HSE06@PBE predicts that HfSiO4 (Cmmm) has a calculated band gap of 3.82 eV. Experimentally, HfSiO4 (amorphous) has a band gap of 6.0 eV. DFT (PBE) predicts that hcp Ru (P63/mmc) has a lattice constant a of 2.721 Å, a lattice constant c of 4.286 Å, a density of 12.21 g/cm³ and a mean distance to the nearest neighbour of 2.657 Å. In the lab, it shows a = 2.704, c = 4.282 Å (hcp, 298 K) and a density of 12.36 g/cm³ (298 K, X-ray). MACE-MPA-0 (machine-learned potential) predicts that AgVS2 (C2/m) has a bulk modulus of 57 GPa. PET-MAD-S 1.6 (machine-learned potential) gives HfWTi2Si4 (Pm) (-1.5% biaxial strain in the (001) plane) a volume of 14.7 Å³/atom. DFT-LDA gives PtAl4 (#12) (at 10 GPa) a lattice constant a of 8.713 Å, a lattice constant b of 2.820 Å, a lattice constant c of 6.478 Å, a density of 7.203 g/cm³ and a mean distance to the nearest neighbour of 2.597 Å. r2SCAN meta-GGA gives rutile TiO2 (P42/mnm) (+0.5% biaxial strain in the (001) plane) (remark: without LO-TO splitting) a highest zone-center phonon of 803 cm-1. When unstrained TiO2 (rutile, P42/mnm) is measured, the highest zone-centre phonon is 826 cm⁻¹ (Raman-active B2g mode). DFT (PBEsol) predicts that Fe2InO4 (#166) (-1.5% biaxial strain in the (0001) plane) has a strain normal to the (0001) plane of 1.588 %. PBE0@PBE gives WMo3Se2Te6 (P-6m2) (+2.25% shear strain between [11-20] and [1-100]) a calculated band gap of 1.44 eV. DFT (PBE) predicts that Pb2FeTaO6 (P4/mmm) has a density of 9.463 g/cm³, a mean distance to the nearest neighbour of 2.132 Å, a lattice constant a of 3.987 Å, a lattice constant c of 8.247 Å and a mean distance from the Pb site to its 12 nearest neighbours of 2.862 Å. DFT (PBE) predicts that beta-tin Si (I41/amd) has a density of states within about 0.2 eV of the Fermi level of 0.349 states/eV per atom and a mean Fermi velocity of 12.62 10⁵ m/s. DFT (PBE) predicts that IrO2 (#136) (-1% uniaxial strain along [001]) has a density of states within about 0.2 eV of the Fermi level of 0.516 states/eV per atom, an energy relative to the unstrained cell of 1.600 meV/atom and a uniaxial stress, positive in tension of -4.557 GPa. DFT (PBEsol) gives Cs2ZnSeSO6 (#166) (+0.5% biaxial strain in the (0001) plane) (remark: doubtful) a hole mass (harmonic mean over directions) of 7.394 m_e. PBE+D3(BJ) predicts that PbAl2GeO6 (P-3m1) has a calculated band gap of 0.00 eV. rev-vdW-DF2 gives GeBi3SbS7 (#156) a density of 5.854 g/cm³, a mean distance to the nearest neighbour of 2.749 Å, a lattice constant a of 3.976 Å, a lattice constant c of 21.66 Å and a mean distance from the S site to its first shell of neighbours of 2.824 Å. r2SCAN meta-GGA gives hexagonal CdS a volume of 25.5 Å³/atom. In experiments on it, the volume is 25.12 Å³/atom (diffraction). DFT (PBEsol) gives Mg2AgBiO4 (#26) a density of states within about 0.4 eV of the Fermi level of 0.275 states/eV per atom. MACE-MPA-0 (machine-learned potential) gives MgFe6Ga6 (P6/mmm) (remark: without LO-TO splitting) a highest zone-center phonon of 276 cm-1. PBE+D3(BJ) predicts that V2S2SeTe (P3m1) has a magnetic moment of 0.23 μB/atom. DFT (PBE) gives Zn4SnS6 (Cc) a calculated band gap of 1.29 eV. DFT (PBE) gives TaNbO5 (#63) an electron effective mass of 0.41 m_e. r2SCAN meta-GGA gives ordered W0.5Mo0.5N (#44) (-1% uniaxial strain along [100]) a longest distance from Mo to its first shell of neighbours of 2.205 Å and a mean transverse strain of 0.229 %. rev-vdW-DF2 predicts that KSbO2 (R-3m) (remark: doubtful: the gap is so narrow that the bands may be inverted) has an electron effective mass of 0.37 m_e. r2SCAN meta-GGA gives MgSnN2 (#160) a volume of 14.1 Å³/atom. PET-OMat-S (machine-learned potential) gives alpha-Sn (#227) a volume of 36.8 Å³/atom. In the lab, it shows a volume of 34.19 Å³/atom (diffraction).